Computed values

crystal  space group  experiment  method  volume [Å³ per atom]
Rb2ReF6  Fm-3m  -  r2SCAN  18
triclinic Tl₂C₁₅F₂  P1, No. 1  -  r2SCAN+rVV10  12
TaFeSi  P-62m  -  r2SCAN  14
trigonal Si₂O₃I₂  P321, No. 150  -  PBE  31
As  Pmma  As (R-3m): volume = 21.30 Å³/atom (4 K, diffraction)  r2SCAN  28
NaLi3S2  P21/m  -  r2SCAN+rVV10  16
P-AuBr  -  volume = 28.02 Å³/atom (diffraction)  rev-vdW-DF2  28
rhombohedral Co₃Ce₂Si  R-3m, No. 166  -  PBE  15
Cs2PdI4  I4/mmm  -  r2SCAN  52
Ca2AlSi2  Cmcm  -  r2SCAN  23
LiHg2TiF6  P-1  -  r2SCAN+U  18
orthorhombic ZnCdK₄S₄  Pccm, No. 49  -  r2SCAN+rVV10  27